formula  symmetry  system  theory  remark  result  experiment
ordered W0.8Mo0.2Si2(0 0 1) surface  #12  14.8 Å thin film  r²SCAN+rVV10  -  work function 5.2 eV  -
CaF2  Fm-3m  (311) surface, 4.9 Å film  DFT-HSE06  -  computed smallest direct gap 6.975 eV  bulk CaF2 (Fm-3m): smallest direct gap 12.1 eV (far-UV reflectance)
WSi(0 0 1) surface  #129  11.2 Å thin film  DFT-r2SCAN  -  surface energy 4.4 J/m²  -
CoMn  #164  -  DFT-HSE06  -  computed band gap 0.0 eV  -
Ir5Fe  #123  Al-for-Fe substitution (Al_{Fe}), sublattice concentration 1/8  DFT-PBEsol  -  substitution energy -1.1 eV  -
VNbN2(1 0 0) surface  #44  7.1 Å thin film  DFT-PBEsol  -  density of states within about 0.2 eV of the Fermi level 0.379 states/eV per atom; spin polarisation near the Fermi level 22.51 %  -
ZnRh9Ti2  #123  neutral Ti vacancy (V_{Ti}), simulation box of 48 atoms  DFT-HSE06  -  density of states within about 0.4 eV of the Fermi level 0.611 states/eV per atom  -
ordered Hf0.75Ti0.25SSe  #8  -  PET-OMAD-S+D3(BJ) (machine-learned potential)  without LO-TO splitting  top optical phonon 340 cm⁻¹  -
PtPdLa3Ge4  #8  -  DFT-r2SCAN  -  density of states within about 0.4 eV of the Fermi level 0.489 states/eV per atom; energy of mixing from La3Pt2Ge4 and La3Pd2Ge4 in the C2/m structure 0.794 meV/atom  -
Al7P5As2  Cm  -  DFT-HSE06  -  computed widest gap near the Fermi level 2.100 eV; computed gap between filled and empty levels 2.100 eV  -
CuIrS2  C2/m  (100) surface, 17.5 Å film  DFT-r2SCAN  -  surface energy 0.9 J/m²  -
NbTi4C3N2  #166  -  DFT-r2SCAN  -  lattice constant a 3.055 Å; lattice constant c 37.51 Å  -
Ti3In  Pm-3n  Mg substituting for In, 1 in 8  DFT-HSE06  -  density of states within about 0.4 eV of the Fermi level 0.959 states/eV per atom  -
ordered Mg0.25Zn0.75WO4  #5  -  GAM  doubtful: it includes the strain energy of another functional's geometry  energy of formation -1.7 eV per atom  -
Ag2SiSeTe2  #36  -  r²SCAN+D4  doubtful: it includes the strain energy of another functional's geometry  energy of formation -0.1 eV per atom  -
PdAu3Ag5Sn3  P3m1  Cu substituting for Pd, 1 in 4  r²SCAN+SOC  -  density of states within about 0.4 eV of the Fermi level 0.328 states/eV per atom  -